Compound, Symmetry, System, Method, Remark, Result, experiment
rhombohedral AuBaIrNi, R3m, -, DFT (PBEsol), -, mean density of states in a window of roughly ±0.2 eV centred on EF 0.598 states/eV per atom; mean Fermi velocity ⟨vF⟩ 3.263 10⁵ m/s; Voigt–Reuss–Hill shear modulus 26.00 GPa; Young's modulus E in the Hill approximation 70.03 GPa; elastic constant C11 178.2 GPa; elastic constant C12 60.61 GPa, -
monoclinic KNa2OPS3, Cm, at a pressure of 1.5 GPa, DFT (PBEsol), doubtful: it relaxed to a cell whose proportions differ from the given one's by over 8%; without LO-TO splitting, ω_max(Γ) 987 cm-1, -
monoclinic AlInN3Sc, C2/m, -, HSE06 hybrid DFT, -, "calculated density 5.918 g/cm3; mean nearest-neighbour (NN) spacing 2.130 Å; cell parameter a 10.30 Å; unit-cell edge length b 3.116 Å; lattice parameter c 8.873 Å; ∠(a, c) of the conventional cell 115.6 deg", -
orthorhombic Al2As5Ga2In, Imm2, -, MGGAC, -, hole eff. mass (directional harmonic avg.) 0.298 m0, -
rhombohedral AuIrSe2, R-3m, -, DFT (PBEsol), -, frequency of the lowest Γ-point optical mode (negative values denote imaginary frequencies) 64.24 cm-1, -
orthorhombic Hf2NZr, Cmmm, uniaxially strained by -1.2% along [010], r2SCAN meta-GGA, -, cell parameter a 4.883 Å; unit-cell edge length b 8.971 Å; lattice parameter c 3.203 Å; calculated density 10.94 g/cm3; mean nearest-neighbour (NN) spacing 2.235 Å; minimum first-shell coordination distance d_min of N 2.167 Å, -
IrCu, Pm-3m, -, vdW-DF2, without LO-TO splitting, ω_max(Γ) 202 cm-1, -
trigonal Al2As3B4Sb3, P3m1, -, PET-MAD-S 1.6 (machine-learned potential), -, elastic constant C44 53.50 GPa; polycrystalline Poisson's ratio ν (Hill average) 0.214; HV (empirical estimate) 9.562 GPa; polycrystalline P-wave velocity 5.887 km/s; transverse sound velocity vt of the polycrystalline aggregate 3.550 km/s; Debye temperature from elastic wave velocities 438.5 K, -
tetragonal MgN4SnY2, I-42m, -, DFT (PBEsol), -, static relative permittivity 11.3, -
trigonal BiF6HgLi, P3, -, r²SCAN+D3(BJ)+SOC, -, cell volume per atom 12.1 Å3/atom, -
tetragonal AuNiZr2, P4mm, -, SevenNet-0 (machine-learned potential), -, bulk modulus B 144 GPa, -
delafossite CuGaO2, R-3m, biaxially strained by -0.5% in the (10-10) plane, DFT-LDA, -, frequency of the lowest Γ-point optical mode (negative values denote imaginary frequencies) 122.5 cm-1, -
cubic CaF2, Fm-3m, uniaxially strained by -1% along [110], HISS, -, theoretical Eg 10.62 eV, unstrained CaF2 (Fm-3m): band gap 12.0 eV
monoclinic PdPtSe4, P2_1/c, biaxially strained by +3% in the (001) plane, r²SCAN+rVV10, -, cell volume per atom 22.6 Å3/atom, -
Mg2CaBN3, P63/mmc, -, SevenNet-0 (machine-learned potential), -, Voigt–Reuss–Hill shear modulus 28.52 GPa; Young's modulus E in the Hill approximation 76.65 GPa; elastic constant C11 102.3 GPa; elastic constant C12 70.50 GPa; elastic constant C13 41.81 GPa; elastic constant C33 253.2 GPa, -
rhombohedral GeO6Pb3, R-3, with the lattice vectors of Pb3SnO6, r2SCAN meta-GGA, without LO-TO splitting, ω_max(Γ) 563 cm-1, -
monoclinic Cu2Ga2SSeTe2, C2, -, SCAN, doubtful: it includes the strain energy of another functional's geometry, formation energy -0.41 eV/atom, -
monoclinic Al2Au2SSe2Te, C2, -, HSE06 hybrid DFT, -, theoretical Eg 2.03 eV, -
monoclinic Cl2CsIn, C2/c, -, DFT (PBEsol), -, cell volume per atom 35.6 Å3/atom, -
monoclinic AsS3Zn, C2/m, -, DFT-LDA, -, cell volume per atom 19.6 Å3/atom, -
tetragonal Fe3NiZr8, P422, -, EAM (force field), doubtful: it relaxed to a cell whose proportions differ from the given one's by over 8%, frequency of the lowest Γ-point optical mode (negative values denote imaginary frequencies) 98.09 cm-1, -
tetragonal AuIr4PdZn6, I4/mmm, -, vdW-DF3-opt2, -, theoretical Eg 0.00 eV, -
Ga4P2AsSb, Pmm2, -, DFT (PBEsol), without LO-TO splitting, ω_max(Γ) 336 cm-1, -
Pb4CdS3Se2, I4mm, -, HSE06 hybrid DFT, -, cell volume per atom 26.7 Å3/atom, -